DFT results

Compound	Symmetry	System	Functional	Remark	Result	expt.
Ge₂SnSiO₈	Immm	-	HSE06@PBE	-	computed largest energy gap near the Fermi level 3.824 eV; computed energy gap between occupied and unoccupied states 3.824 eV	-
YSc₂InAlN₅	Imm2	-	DFT-PBEsol	-	average electron effective mass 0.30 m_e	-
In₂PSb(112̄0)	P3m1	4.4 Å film	PW91	-	ionization energy 5.15 eV	-
TiH₂ (titanium hydride)	-	(111)-oriented film, about 10 Å thick	DFT-PBE	-	lattice parameter along the a axis 3.127 Å; vertical distance between the top and bottom atoms 9.440 Å	-
orthorhombic silver indium sulfide(010)	-	8.2 Å film	DFT-PBEsol	-	electron affinity χ 4.62 eV	-
magnesium metasilicate ilmenite(0001)	-	18.3 Å film	DFT-PBE	-	computed VBM–CBM gap 4.09 eV	bulk MgSiO3 (enstatite, Pbca): band gap = 8.8 eV (300 K, normal-incidence specular reflectance)
Fe₂PCl	P4mm	two-dimensional structure, 1 layer	rev-vdW-DF2	-	mean nearest-neighbor separation 2.328 Å; vertical distance between the top and bottom atoms 3.256 Å; lattice parameter along the a axis 3.423 Å	-
β-MnO2	P42/mnm	(100) surface, 4.5 Å film	PW91	not the ground state	maximum spin magnetic moment on a single atom 2.862 μ_B	-
InGaAl2P4	Pm	-	DFT-PBE	-	average distance d_avg from P to the 4 nearest atoms 2.434 Å	-
V₅B₂Si	Fmmm	C at the B position, 1 in 8	TPSS	-	density of states within about 0.4 eV of the Fermi energy 0.428 states/eV per atom	-
ZrWN₂(112̄0)	P6̄m2	3.6 Å film	DFT-PBE	doubtful: it includes the strain energy of another functional's geometry	surface energy γ 1.36 J m-2	-
CrNiTe₂(010)	Imm2	5.7 Å film	DFT-PBEsol	-	E_vac − EF 4.57 eV	-
Li₂SrGeS₄	I4̄2m	Ga at the Ge position, under +0.8% of biaxial strain in the (001) plane, 1 in 4	DFT (LDA)	-	ΔE_sub 0.74 eV	-
Al6P2SbAs3	Cm	-	DFT-r2SCAN	-	formation energy referenced to the Cm phases of Al₃PAs₂ and Al₃PSb₂ 16.33 meV atom⁻¹	-
LaPtGe	I41md	(110) surface, 4.6 Å film	WC	doubtful: it includes the strain energy of another functional's geometry	surface energy γ 1.10 J m-2	-
rock-salt lead telluride(001)	-	19.7 Å film	PET-OMat-S (machine-learned potential)	-	surface energy γ 0.11 J m-2	-
HfSnSi₂O₈	I4̄m2	-	DFT-PBEsol	-	computed VBM–CBM gap 2.87 eV	-
hexagonal zinc telluride(101̄0)	P6₃mc	7.4 Å film	HSE06@PBE	-	computed lowest direct bandgap 2.617 eV	ZnTe (P63mc): band gap = 2.3 eV (nanostructure, micro-photoluminescence of single nanowires at room temperature)
Hg₃SSeTe(112̄0)	P3m1	6.7 Å film	DFT-PBE	-	ionization energy 5.32 eV	-
NaCoF₄	Cmmm	-	PET-OMat-S (machine-learned potential)	-	incompressibility 50 GPa	-
InGaAlAs3	P3m1	(11-20) surface, 8.1 Å film	HSE06@PBE	-	computed lowest direct bandgap 2.011 eV	-
Al₂In₄P₂As₃Sb	P1	-	PBEsol+D3	-	mean atomic volume 26.2 Å³/atom	-
Hf₃ZrNi₇Ge₆	R3̄m	-	DFT-r2SCAN	doubtful: it includes the strain energy of another functional's geometry	heat of formation -0.59 eV atom⁻¹	-
Al4P3As	R3m	(11-20) surface, 3.9 Å film	DFT-PBE	-	computed VBM–CBM gap 2.19 eV	-